Computed values

Cu$_4$Al$_3$ (R3)
functional: PET-MAD-S 1.6 (machine-learned potential)
min. optical phonon freq. at Γ (imag. as negative): 94.00 cm^-1

CoCl$_3$ (P-31m)
functional: r²SCAN+rVV10
remark: doubtful: two programs disagree under rev-vdW-DF2
theoretical E$_g$: 1.5 eV

Nb$_2$Mn$_3$Al (P4/mmm)
functional: r2SCAN
formation energy per atom: -0.1 eV atom⁻¹

Na2Zn2BiAs (P-4m2)
functional: SevenNet-l3i5 (machine-learned potential)
mean atomic volume: 24 Å³/atom

HfZr$_2$Se$_6$ (P-31c), (0001) biaxial strain, ε = -1%
functional: r²SCAN+D3(BJ)
(0001) out-of-plane strain: 0.446 %

FeGaAl (P42/mmc)
functional: PBEsol
remark: not the ground state
mean atomic volume: 15 Å³/atom

Ag2ZnSiO4 (I-4)
functional: SevenNet-0 (machine-learned potential)
bulk modulus K: 100 GPa

MgBeMn$_2$Te$_4$ (Cm)
functional: SevenNet-l3i5 (machine-learned potential)
remark: doubtful
mean atomic volume: 30 Å³/atom

KMnSb (P4/nmm)
functional: DD-r²SCANH
net magnetic moment μ: 0.0 μB per atom

B19 WIr, shear strain of +2.25% between the [001] and [100] directions
functional: r2SCAN
mean density of states in a window of roughly ±0.2 eV centred on E$_F$: 0.592 states/eV per atom
mean magnitude of the group velocity on the Fermi surface: 5.648 10⁵ m/s
strain energy: 4.010 meV atom⁻¹
shear component of the stress tensor: 3.881 GPa

Bi4STe5 (Cm), +1.5% shear strain between [010] and [001]
functional: HSE06+D3(BJ)
theoretical lowest direct band-gap energy E$_{dir}$: 0.879 eV

La9Co2NiBi3 (P-3m1), -2.4% uniaxial strain along [1-100]
functional: PET-MAD-S 1.6 (machine-learned potential)
mean atomic volume: 30 Å³/atom

KYbSe$_2$ (P6$_3$/mmc)
functional: PET-OMat-S (machine-learned potential)
mean atomic volume: 29 Å³/atom
expt.: KYbSe2 (R-3m): volume 27.68 Å³/atom (293 K, diffraction)

InB3P3As (Cm)
functional: r2SCAN
mean atomic volume: 15 Å³/atom

TaZn$_3$ (I4/mmm)
functional: HSEsol
theoretical E$_g$: 0.0 eV

Zr$_2$SnS$_2$Se$_4$ (P3m1)
functional: r²SCAN+D3(BJ)
mean atomic volume: 25 Å³/atom